Calculated properties

Task: estimate the Boltzmann equation in the hybrid HSE06 result for MgZnO2 (space group P3m1) (temperature: 300).
Answer: average lattice thermal conductivity at 300 K from the Boltzmann transport equation (HSE06) 49.27 W m⁻¹ K⁻¹, phonon thermal conductivity κ_ph in the direction where it is lowest, from the Boltzmann equation with HSE06 at 300 K 38.64 W m⁻¹ K⁻¹, κ_L anisotropy (max/min) at 300 K from the HSE06 phonon BTE 1.41, HSE06 mean relative line width of the phonon modes at 300 K from the Peierls-Boltzmann equation 0.84 % and proportion of lattice thermal conductivity due to interband phonon tunnelling at 300 K (Boltzmann transport, HSE06) 0.22 %

Task: estimate the Boltzmann equation in the hybrid HSE06 result for HfO4Sn (space group P2/c) (temperature: 300, grain: 20).
Answer: average lattice thermal conductivity at 300 K from the Boltzmann transport equation (HSE06) 16.40 W m⁻¹ K⁻¹, phonon thermal conductivity κ_ph in the direction where it is lowest, from the Boltzmann equation with HSE06 at 300 K 13.37 W m⁻¹ K⁻¹, κ_L anisotropy (max/min) at 300 K from the HSE06 phonon BTE 1.40, HSE06 mean relative line width of the phonon modes at 300 K from the Peierls-Boltzmann equation 1.09 %, proportion of lattice thermal conductivity due to interband phonon tunnelling at 300 K (Boltzmann transport, HSE06) 1.92 % and directionally averaged HSE06 κ_L at 300 K with 20 nm grains 5.3 W m⁻¹ K⁻¹

Task: estimate the Boltzmann equation in the hybrid HSE06 result for zircon-type HfO4Si (temperature: 300).
Answer: average lattice thermal conductivity at 300 K from the Boltzmann transport equation (HSE06) 19.92 W m⁻¹ K⁻¹, phonon thermal conductivity κ_ph in the direction where it is lowest, from the Boltzmann equation with HSE06 at 300 K 18.83 W m⁻¹ K⁻¹, κ_L anisotropy (max/min) at 300 K from the HSE06 phonon BTE 1.17 and HSE06 mean relative line width of the phonon modes at 300 K from the Peierls-Boltzmann equation 1.00 %
Measurements on it find a thermal conductivity of 11 W/(m K) (polycrystal, 295 K).

Q: What does Boltzmann equation in the hybrid HSE06 give for trechmannite (AgAsS2) (temperature: 300)?
A: The average lattice thermal conductivity at 300 K from the Boltzmann transport equation (HSE06) is 0.67 W m⁻¹ K⁻¹, the phonon thermal conductivity κ_ph in the direction where it is lowest, from the Boltzmann equation with HSE06 at 300 K is 0.45 W m⁻¹ K⁻¹, the κ_L anisotropy (max/min) at 300 K from the HSE06 phonon BTE is 1.73, the HSE06 mean relative line width of the phonon modes at 300 K from the Peierls-Boltzmann equation is 7.18 % and the proportion of lattice thermal conductivity due to interband phonon tunnelling at 300 K (Boltzmann transport, HSE06) is 22.99 %.

Task: estimate the Boltzmann equation in the hybrid HSE06 result for O2Sc2Te (space group P2_1/m) (temperature: 300).
Answer: average lattice thermal conductivity at 300 K from the Boltzmann transport equation (HSE06) 6.48 W m⁻¹ K⁻¹, phonon thermal conductivity κ_ph at 300 K in the direction of poorest heat conduction, calculated with HSE06 4.22 W m⁻¹ K⁻¹, ratio of the largest to the smallest principal lattice thermal conductivity at 300 K calculated with the HSE06 hybrid functional 2, mode-averaged phonon linewidth normalized by frequency at 300 K with the HSE06 hybrid functional 1.7 % and proportion of lattice thermal conductivity due to interband phonon tunnelling at 300 K (Boltzmann transport, HSE06) 3.91 %

Task: estimate the Boltzmann equation in the hybrid HSE06 result for CdIr2Se4 (space group Fd-3m) (temperature: 300, grain: 50).
Answer: average lattice thermal conductivity at 300 K from the Boltzmann transport equation (HSE06) 18.78 W m⁻¹ K⁻¹, phonon thermal conductivity κ_ph in the direction where it is lowest, from the Boltzmann equation with HSE06 at 300 K 18.78 W m⁻¹ K⁻¹, κ_L anisotropy (max/min) at 300 K from the HSE06 phonon BTE 1.00, HSE06 mean relative line width of the phonon modes at 300 K from the Peierls-Boltzmann equation 0.41 %, proportion of lattice thermal conductivity due to interband phonon tunnelling at 300 K (Boltzmann transport, HSE06) 1.16 % and directionally averaged HSE06 κ_L at 300 K with 50 nm grains 4.8 W m⁻¹ K⁻¹

Q: What does Boltzmann equation in the hybrid HSE06 give for K2MgS2 (space group Ibam) (temperature: 300)?
A: The average lattice thermal conductivity at 300 K from the Boltzmann transport equation (HSE06) is 1.38 W m⁻¹ K⁻¹, the phonon thermal conductivity κ_ph in the direction where it is lowest, from the Boltzmann equation with HSE06 at 300 K is 1.02 W m⁻¹ K⁻¹, the κ_L anisotropy (max/min) at 300 K from the HSE06 phonon BTE is 1.89, the HSE06 mean relative line width of the phonon modes at 300 K from the Peierls-Boltzmann equation is 4.08 % and the proportion of lattice thermal conductivity due to interband phonon tunnelling at 300 K (Boltzmann transport, HSE06) is 15.31 %.

Q: What does Boltzmann equation in the hybrid HSE06 give for Ni2SiO4 (space group Fd-3m) (temperature: 300) (remark: without scattering by spins)?
A: The average lattice thermal conductivity at 300 K from the Boltzmann transport equation (HSE06) is 25.83 W m⁻¹ K⁻¹, the phonon thermal conductivity κ_ph in the direction where it is lowest, from the Boltzmann equation with HSE06 at 300 K is 25.83 W m⁻¹ K⁻¹ and the κ_L anisotropy (max/min) at 300 K from the HSE06 phonon BTE is 1.00.